First-principles data

Calculations on zircon ErVO4 with r2SCAN meta-GGA yield a bulk modulus of 150 GPa. In experiments on it, the bulk modulus is 136 GPa (from Brillouin-scattering elastic constants).
Calculations on zircon-type CeVO4 with optB86b-vdW yield a bulk modulus of 116 GPa. Experimentally, it has a bulk modulus of 118.9 GPa (zircon, high-pressure powder XRD).